Calculated properties

Calculations on a (10-10)-oriented surface of hexagonal Sc3RhGa3Si2 [P-62m, #189] (d_slab = 17.0 Å) with HSE06 (remark: doubtful: it includes the strain energy of another functional's geometry) yield a surface energy per unit area of 1.40 J/m².
With optB88-vdW, we obtain for a (111)-oriented surface of cubic PdTl2Cl6 [Fm-3m, #225] (d_slab = 11.2 Å) a surface energy per unit area of 0.22 J/m².
Calculations on cubic LiBa2RuO6 [Fm-3m, #225] with PBEsol yield a N(E) within ~0.2 eV of E_F of 0.513 states/eV per atom, a spin polarization near the Fermi level of 12.58 % and a largest atomic spin magnetic moment of 0.122 μ_B.
With r²SCAN, we obtain for Ca substituting for In in wolframite InTaO4 [P2/c] (1 in 4) a substitutional energy of -0.89 eV.
Calculations on triclinic Fe2Si3Ge5As3P5 [P1, #1] with HLE16 yield a strong-absorption edge at α = 10 × 10⁴ cm⁻¹ of 1.574 eV, a R at 589 nm of 48.22 %, a real refractive index (589 nm) of 5.127, a k at 589 nm of 1.436, a real refractive index (193 nm) of 1.350 and a k at 193 nm of 2.879.
With HSE06, we obtain for a (100)-oriented surface of tetragonal MgIrGe [P4/nmm, #129] (d_slab = 6.1 Å) a computed E_gap of 0.00 eV.
With r²SCAN, we obtain for a (100)-oriented surface of tetragonal ordered PbSe0.5Te0.5 [P4/nmm, #129] (d_slab = 8.9 Å) a surface energy per unit area of 0.24 J/m².
Calculations on orthorhombic Ta2Mo4B3C [Amm2, #38] with TM (remark: doubtful: the cell and its end members may not have kept one structure) yield a mixing energy relative to TaMo2B2 and TaMo2C2 in the P4/mbm structure of 37.70 meV per atom.
Calculations on a neutral Si-on-Cu antisite (Si_{Cu}) in hexagonal La2CuZnSi2 [P-6m2, #187] (24-atom supercell, elemental reference states) with r²SCAN+SOC yield an energy of formation of -0.95 eV.
With rev-vdW-DF2, we obtain for the neutral O interstitial (O_{i}) in orthorhombic B5PAs2Sb2 [Imm2, #44] (50-atom supercell, elemental reference states) (remark: doubtful: it includes the strain energy of another functional's geometry) an energy of formation of -1.82 eV.
Calculations on Cd5SSe4 [C2/m] with HSE06 yield a computed E_gap of 0.42 eV.
With PET-OMat-S (machine-learned potential), we obtain for orthorhombic Bi2MoO6 [Aea2, #41] a volume per atom of 14.6 A^3/atom. As measured, Bi2MoO6 (Pca21) has a volume of 13.64 Å³/atom (diffraction).
With HISS, we obtain for a (100)-oriented surface of orthorhombic Cu2SiSe3 [Imm2, #44] (d_slab = 11.7 Å) a computed min. direct gap of 1.253 eV.
With PBEsol, we obtain for a neutral native Te interstitial (Te_{i}) in hexagonal HfTe [P-6m2, #187] (supercell size: 36 atoms, chemical potential limit: Te-rich) an energy of formation of 5.31 eV.
Calculations on an In-on-Zn substitution (In_{Zn}) in kesterite-type copper zinc germanium sulfide (substitution level 1/4) with LDA (remark: doubtful: it includes the strain energy of another functional's geometry) yield a substitutional energy of 1.12 eV.
Calculations on a (100)-oriented surface of orthorhombic Ba2Au2Sn [Immm, #71] (d_slab = 7.1 Å) with LDA (remark: doubtful) yield a N(E) within ~0.2 eV of E_F of 0.582 states/eV per atom.
Calculations on V3Te [Pm-3n] with AM05 yield a N(E) within ~0.4 eV of E_F of 0.634 states/eV per atom.
Calculations on a (110)-oriented surface of tetragonal YZrCo2 [P4/mmm, #123] (d_slab = 4.5 Å) with HSE12s (remark: doubtful) yield a workfunction of 3.41 eV.
With PBEsol, we obtain for tetragonal MnCuIn2 [P4/mmm, #123] a polycrystalline longitudinal sound velocity of 4.079 km s⁻¹, a polycrystalline shear wave velocity of 2.059 km s⁻¹ and a Θ_D (elastic) of 270.3 K.
Calculations on a (110)-oriented surface of orthorhombic KFe2Se3 [Cmcm, #63] (d_slab = 6.9 Å) with PBEsol yield a surface energy per unit area of 0.18 J/m².
Calculations on tetragonal Hf4NiSi [P4/mcc, #124] with LDA yield a N(E) within ~0.4 eV of E_F of 0.981 states/eV per atom.
With r²SCAN, we obtain for a (110)-oriented surface of tetragonal Ti4FePd3 [P4/mmm, #123] (d_slab = 10.0 Å) a N(E) within ~0.2 eV of E_F of 0.966 states/eV per atom.
With r²SCAN, we obtain for HfTa3C2As2 [P3m1] a heat of formation of -0.83 eV atom⁻¹.
With HSE06, we obtain for Fe substituting for Pd in PdIn [Pm-3m] (6.25% Fe) (remark: doubtful) a total magnetic moment per cell of 2.704 μ_B.